α-cobalt [P63/mmc, No. 194], at 15 GPa by DFT-PBEsol -> average volume per atom 9.8 Å³/atom; vs experimental value: Co (P63/mmc) at ambient pressure: volume 11.08 Å³/atom (diffraction)
NaSbS3 [R3c, No. 161] by DFT-PBEsol -> D_calc 3.567 g/cc, mean nearest-neighbor separation 2.511 Å, lattice parameter along the a axis 6.753 Å, lattice constant c 17.04 Å, average distance from the Sb site to its 6 nearest neighbors 2.569 Å
Fe3PtPdNi [Pmm2, No. 25] by EAM (force field) -> bulk modulus K 159 GPa
MoAlGe [P3212, No. 153], +2.4% (0001) biaxial strain, out-of-plane dimension fixed by CHGNet 0.3.0 (machine-learned potential) -> E_strained − E_unstrained 13.22 meV/atom, avg. in-plane stress (+ = tension) 5.409 GPa
cubic gallium arsenide by DFT-PBE -> empirical Vickers hardness estimate 6.098 GPa, longitudinal wave velocity of the polycrystalline aggregate 4.767 km/s, polycrystalline transverse sound velocity 2.827 km/s, Debye temperature from elastic constants 324.2 K; vs experimental value: Knoop hardness 750 kgf/mm², or 7.35 GPa (300 K), longitudinal speed of sound 5.24 km/s, transverse speed of sound 3.35 km/s (300 K), Debye temperature 344 K (0 K)
tetramanganese nitride [Pm-3m, No. 221] by PW91 (remark: doubtful) -> average DOS within approximately ±0.2 eV of the Fermi level 0.947 states/eV per atom, spin polarisation of the electronic states near the Fermi level 59.71 %, maximum local spin moment 2.853 Bohr magnetons; vs experimental value: ordered moment 0.9 μB (for Mn, face-centre site)
vanadium diboride [P63/mmc, No. 194] by DFT-r2SCAN -> D_calc 4.841 g/cc, mean nearest-neighbor separation 1.872 Å, lattice parameter along the a axis 2.934 Å, lattice constant c 13.35 Å, average distance from the V site to its 10 nearest neighbors 2.259 Å; vs experimental value: VB2 (hexagonal, P6/mmm): density 5.1 g/cm³ (theoretical density)
Ca3AsSb [Pm-3m, No. 221], -1.2% uniaxial strain parallel to [110] by PBE0 -> calculated direct band gap 1.623 eV
lithium fluoride [Fm-3m, No. 225] by DFT-PBE -> lattice parameter along the a axis 4.059 Å, D_calc 2.576 g/cc, mean nearest-neighbor separation 2.030 Å, minimum first-shell distance around Li 2.030 Å, d_max from Li to its first coordination shell 2.030 Å; vs experimental value: a = 4.027 Å (NaCl structure, 299 K), density 2.6 g/cm³ (single crystal, 293 K)
CdMgSSe [P3m1] by DFT-PBEsol -> D_calc 4.072 g/cc, mean nearest-neighbor separation 2.520 Å, lattice parameter along the a axis 4.158 Å, lattice constant c 6.746 Å, average distance from the Mg site to its 4 nearest neighbors 2.512 Å
silicon carbide [P63/mmc, No. 194] by DFT (LDA) (remark: doubtful: it includes the strain energy of another functional's geometry) -> relative energy E_rel (reference: P3m1 structure) 772.8 meV/atom
rutile germanium dioxide [P42/mnm, No. 136], +2.4% (001) biaxial strain by GW (G0W0@PBE) -> calculated direct band gap 2.858 eV; vs experimental value: unstrained GeO2 (rutile, P42/mnm): band gap 4.6 eV
MgHg2ZnTe4 [Pmm2] by SevenNet-0 (machine-learned potential) -> average volume per atom 34.3 Å³/atom
TiSi2O6 [C222, No. 21], at 4 GPa by vdW-DF-C09 -> average volume per atom 15.1 Å³/atom
Zn2SeTe [P3m1, No. 156] by DFT (LDA) (remark: without LO-TO splitting) -> maximum zone-center phonon frequency (no LO-TO splitting) 221 cm⁻¹
TiNbCo6 [P4/mmm, No. 123] by DFT (LDA) -> average DOS within approximately ±0.2 eV of the Fermi level 1.084 states/eV per atom
InGa2AlAs4 [Cm], +0.75% uniaxial strain along [001] by DFT (LDA) -> harmonic mean of the directional hole effective masses 0.080 m₀, E_strained − E_unstrained 0.403 meV/atom, σ (uniaxial, tension positive) 0.769 GPa
potassium monofluorophosphate [Pnma, No. 62], +1.2% uniaxial strain parallel to [100] by DFT-r2SCAN -> lattice parameter along the a axis 7.637 Å, cell parameter along the b axis 5.917 Å, lattice constant c 10.03 Å, D_calc 2.582 g/cc, mean nearest-neighbor separation 1.861 Å, minimum first-shell distance around P 1.504 Å; vs experimental value: K2PO3F (Pnma): a = 7.543, b = 5.953, c = 10.16 Å (Structure determination, on the paper's own axes)
BaSrHf2O6 [Pmm2], +2% biaxial strain in the (100) plane by DFT-PBEsol -> calculated energy gap 3.46 eV
tetragonal perovskite barium titanate by DFT-HSE06 -> calculated energy gap 3.31 eV; vs experimental value: band gap 3.2 eV (tetragonal)
V4CN3 [P3m1, No. 156], uniaxial ε_[11-20] = -2.25%, ε_⊥ = 0 by MACE-MPA-0 (machine-learned potential) (remark: doubtful: it relaxed to a cell whose proportions differ from the given one's by over 8%) -> E_strained − E_unstrained 3.687 meV/atom, σ (uniaxial, tension positive) -4.942 GPa
TaSnTe4 [P2/m, No. 10] by PBE+D3(BJ) -> formation energy from the elements -0.21 eV atom⁻¹
Pb2HfTiO6 [P4/mmm] by DFT-PBEsol (remark: doubtful: the differences between the cells may be largely numerical noise or rounding) -> harmonic mean of the directional hole effective masses 0.425 m₀
LuTaO4 [I-4m2] by DFT-PBE -> harmonic mean of the directional hole effective masses 2.563 m₀